Simulation summary

PBEsol run on TiZrHfGeO8 [I-4], uniaxial [001] strain of +0.75% finished: lattice constant a = 4.899 Å, lattice constant c = 10.51 Å, density = 6.826 g/cm³, mean distance to the nearest neighbour = 1.874 Å, shortest distance from Ti to its first shell of neighbours = 1.857 Å, longest distance from Ti to its first shell of neighbours = 1.857 Å
PBEsol run on NiAs-type BiPt [P6_3/mmc] finished: lattice constant a = 4.366 Å, lattice constant c = 5.485 Å, density = 14.82 g/cm³, mean distance to the nearest neighbour = 2.806 Å, shortest distance from Bi to its first shell of neighbours = 2.869 Å, longest distance from Bi to its first shell of neighbours = 2.869 Å [experiment: a = 4.315, c = 5.49 Å (NiAs type)]
PBE run on HgZn2SeTe2 [I-4m2] finished: lattice constant a = 4.372 Å, lattice constant c = 18.63 Å, density = 6.205 g/cm³, mean distance to the nearest neighbour = 2.640 Å
PBE run on rhombohedral TiBaO3 [R3m], uniaxial [0001] strain of -1% finished: lattice constant a = 5.754 Å, lattice constant c = 7.026 Å, density = 5.767 g/cm³, mean distance to the nearest neighbour = 2.060 Å, shortest distance from Ba to its first shell of neighbours = 2.792 Å, longest distance from Ba to its first shell of neighbours = 2.954 Å [experiment: unstrained TiBaO3 (R3m): a = 5.657, c = 6.957 Å (diffraction); unstrained TiBaO3 (perovskite, P4mm): density 6.02 g/cm³]
PBEsol run on LaTaO4 [Cmc21], +2.4% biaxial strain in the (001) plane finished: lattice constant a = 4.039 Å, lattice constant b = 15.02 Å, lattice constant c = 5.485 Å, density = 7.665 g/cm³, mean distance to the nearest neighbour = 2.034 Å, shortest distance from Ta to its first shell of neighbours = 1.925 Å [experiment: LaTaO4 (Cmc21): a = 3.935, b = 14.757, c = 5.633 Å (diffraction, on the paper's own axes)]
PBE run on Zn3MgO4 [I-42m], -1.5% (001) biaxial strain finished: lattice constant a = 4.551 Å, lattice constant c = 9.437 Å, density = 4.832 g/cm³, mean distance to the nearest neighbour = 1.986 Å, shortest distance from Zn to its first shell of neighbours = 2.001 Å, longest distance from Zn to its first shell of neighbours = 2.001 Å
PBEsol run on MoW3O12 [P4/mmm], +1% (001) biaxial strain finished: lattice constant a = 7.682 Å, lattice constant c = 3.798 Å, density = 6.221 g/cm³, mean distance to the nearest neighbour = 1.908 Å, shortest distance from W to its first shell of neighbours = 1.899 Å, longest distance from W to its first shell of neighbours = 1.925 Å
LDA run on FeB-type TiSi [Pnma] finished: lattice constant a = 6.410 Å, lattice constant b = 3.596 Å, lattice constant c = 4.930 Å, density = 4.438 g/cm³, mean distance to the nearest neighbour = 2.452 Å, shortest distance from Ti to its first shell of neighbours = 2.525 Å [experiment: a = 6.55, b = 3.64, c = 4.99 Å (published cell of synthetic TiSi, on the paper's own axes), density 4.21 g/cm³ (X-ray)]
PBEsol run on V3Cr3C4 [P-3m1], pressurized to 5 GPa finished: lattice constant a = 2.884 Å, lattice constant c = 13.32 Å, density = 6.176 g/cm³, mean distance to the nearest neighbour = 1.960 Å, mean distance from the V site to its first shell of neighbours = 2.015 Å
PBEsol run on Hf3SnO8 [P3m1] finished: lattice constant a = 6.306 Å, lattice constant c = 10.29 Å, density = 3.665 g/cm³, mean distance to the nearest neighbour = 1.928 Å, shortest distance from Hf to its first shell of neighbours = 1.923 Å, longest distance from Hf to its first shell of neighbours = 1.935 Å
PBE run on LiAu4 [R-3m], -0.5% (0001) biaxial strain finished: lattice constant a = 2.872 Å, lattice constant c = 35.88 Å, density = 15.45 g/cm³, mean distance to the nearest neighbour = 2.778 Å, shortest distance from Au to its first shell of neighbours = 2.716 Å, longest distance from Au to its first shell of neighbours = 3.068 Å
PBE run on MoW2Zr [P2/m], pressurized to 20 GPa finished: lattice constant a = 2.757 Å, lattice constant b = 4.479 Å, lattice constant c = 5.211 Å, density = 14.57 g/cm³, mean distance to the nearest neighbour = 2.701 Å, shortest distance from Zr to its first shell of neighbours = 2.716 Å
PBEsol run on MoCrCN [P3m1] finished: lattice constant a = 2.973 Å, lattice constant c = 5.690 Å, density = 6.631 g/cm³, mean distance to the nearest neighbour = 1.869 Å, shortest distance from Cr to its first shell of neighbours = 1.810 Å, longest distance from Cr to its first shell of neighbours = 1.887 Å
PBEsol run on Ni6CoMn [P4/mmm], uniaxial [110] strain of -1% finished: lattice constant a = 3.468 Å, lattice constant c = 7.043 Å, density = 9.138 g/cm³, mean distance to the nearest neighbour = 2.440 Å, shortest distance from Mn to its first shell of neighbours = 2.440 Å, longest distance from Mn to its first shell of neighbours = 2.499 Å
PBE run on Au5Sn [R32], +1% uniaxial strain along [11-20] finished: lattice constant a = 5.180 Å, lattice constant c = 14.54 Å, density = 16.14 g/cm³, mean distance to the nearest neighbour = 2.939 Å, shortest distance from Sn to its first shell of neighbours = 2.978 Å, longest distance from Sn to its first shell of neighbours = 3.025 Å [experiment: unstrained Au5Sn (ζ', hcp, R32): density 17.08 g/cm³; unstrained Au5Sn (R32): a = 5.092, c = 14.333 Å (diffraction)]
PBEsol run on AlGa2AsSb2 [P3m1] finished: lattice constant a = 4.220 Å, lattice constant c = 10.35 Å, density = 5.046 g/cm³, mean distance to the nearest neighbour = 2.549 Å
PBEsol run on paraelectric NbLiO3 [R-3c], pressurized to 3 GPa finished: lattice constant a = 5.150 Å, lattice constant c = 13.57 Å, density = 4.726 g/cm³, mean distance to the nearest neighbour = 1.945 Å, shortest distance from Li to its first shell of neighbours = 1.938 Å, longest distance from Li to its first shell of neighbours = 1.938 Å [experiment: NbLiO3 (R-3c) at ambient pressure: a = 5.138, c = 13.499 Å (diffraction); NbLiO3 (R3c) at ambient pressure: density 4700 kg/m³ (single crystal, trigonal 3m)]
PBEsol run on GaInPAs [Pm], -3% (100) biaxial strain finished: lattice constant a = 7.164 Å, lattice constant b = 3.944 Å, lattice constant c = 6.870 Å, density = 5.257 g/cm³, mean distance to the nearest neighbour = 2.405 Å, shortest distance from In to its first shell of neighbours = 2.486 Å
PBE run on Fe2SSe [P2_1/m], uniaxial [100] strain of -3% finished: lattice constant a = 5.861 Å, lattice constant b = 3.301 Å, lattice constant c = 6.678 Å, density = 6.072 g/cm³, mean distance to the nearest neighbour = 2.335 Å, shortest distance from Fe to its first shell of neighbours = 2.264 Å
PBE run on Hf2TaSe6, sheet finished: lattice constant a = 3.666 Å, lattice constant b = 19.09 Å, mean distance to the nearest neighbour = 2.644 Å, height between the outermost atoms = 3.244 Å, shortest distance from Se to its first shell of neighbours = 2.618 Å, longest distance from Se to its first shell of neighbours = 2.689 Å
PBEsol run on VLi3O4 [Pmn2_1], -0.75% (001) biaxial strain finished: lattice constant a = 6.247 Å, lattice constant b = 5.383 Å, lattice constant c = 4.956 Å, density = 2.705 g/cm³, mean distance to the nearest neighbour = 1.802 Å, shortest distance from V to its first shell of neighbours = 1.714 Å [experiment: VLi3O4 (Pmn21): a = 6.336, b = 5.456, c = 4.96 Å (powder X-ray diffraction, on the paper's own axes)]
PBE+D3(BJ) run on Ga3InTe2Se2 [P3m1], uniaxial [0001] strain of -2% finished: lattice constant a = 4.008 Å, lattice constant c = 16.02 Å, density = 5.491 g/cm³, mean distance to the nearest neighbour = 2.571 Å, shortest distance from Ga to its first shell of neighbours = 2.438 Å, longest distance from Ga to its first shell of neighbours = 2.649 Å
LDA run on HgCsSbSe3 [Cmc2_1], +2% (100) biaxial strain finished: lattice constant a = 4.172 Å, lattice constant b = 15.55 Å, lattice constant c = 11.33 Å, density = 6.259 g/cm³, mean distance to the nearest neighbour = 2.778 Å, shortest distance from Cs to its first shell of neighbours = 3.557 Å
r2SCAN+D3(BJ) run on hexagonal H2CdO2, -0.5% (0001) biaxial strain finished: lattice constant a = 3.494 Å, lattice constant c = 4.586 Å, density = 5.014 g/cm³, mean distance to the nearest neighbour = 1.236 Å, shortest distance from H to its first shell of neighbours = 0.968 Å, longest distance from H to its first shell of neighbours = 0.968 Å [experiment: unstrained H2CdO2 (brucite type, P-3m1): a = 3.499 Å; unstrained H2CdO2 (trigonal, P-3m1): density 4790 kg/m³, or 4.79 g/cm³ (288 K)]
r2SCAN run on HgCd5S3Te3 [P3m1], -1% (11-20) biaxial strain finished: lattice constant a = 4.383 Å, lattice constant c = 21.43 Å, density = 5.724 g/cm³, mean distance to the nearest neighbour = 2.615 Å, shortest distance from S to its first shell of neighbours = 2.533 Å, longest distance from S to its first shell of neighbours = 2.647 Å
PBEsol run on PbTiO2Te [I4mm], at 20 GPa finished: lattice constant a = 3.509 Å, lattice constant c = 11.84 Å, density = 9.448 g/cm³, mean distance to the nearest neighbour = 2.223 Å, shortest distance from Ti to its first shell of neighbours = 1.947 Å, longest distance from Ti to its first shell of neighbours = 1.947 Å
PBE+D3(BJ) run on MoReTe4 [Cm] finished: lattice constant a = 14.22 Å, lattice constant b = 3.397 Å, lattice constant c = 6.165 Å, density = 8.971 g/cm³, mean distance to the nearest neighbour = 2.690 Å, β of the conventional cell = 99.84 °
rev-vdW-DF2 run on Sn4Si4C5Ge3 [P3m1] finished: lattice constant a = 3.453 Å, lattice constant c = 26.92 Å, density = 5.166 g/cm³, mean distance to the nearest neighbour = 2.107 Å, shortest distance from Ge to its first shell of neighbours = 2.279 Å, longest distance from Ge to its first shell of neighbours = 2.741 Å
PBE run on SrIn2SbP [P63mc], +0.5% uniaxial strain along [0001] finished: lattice constant a = 4.381 Å, lattice constant c = 18.71 Å, density = 5.019 g/cm³, mean distance to the nearest neighbour = 2.866 Å, shortest distance from Sb to its first shell of neighbours = 2.846 Å, longest distance from Sb to its first shell of neighbours = 2.846 Å
PBEsol run on Hf2InKSe6 [Amm2], pressurized to 4 GPa (remark: doubtful: the cell's symmetry or starting geometry may have kept it from a lower structure) finished: lattice constant a = 9.879 Å, lattice constant b = 7.473 Å, lattice constant c = 7.049 Å, density = 6.284 g/cm³, mean distance to the nearest neighbour = 2.650 Å, shortest distance from In to its first shell of neighbours = 2.811 Å
PBEsol run on CeOS, sheet finished: lattice constant a = 3.842 Å, mean distance to the nearest neighbour = 2.451 Å, height between the outermost atoms = 10.92 Å
r2SCAN run on AgGaTe2 [I-42d] finished: lattice constant a = 6.356 Å, lattice constant c = 12.14 Å, density = 5.863 g/cm³, mean distance to the nearest neighbour = 2.678 Å [experiment: a = 6.301, c = 11.96 Å (chalcopyrite, 298 K), density 6.05 g/cm³ (chalcopyrite, X-ray)]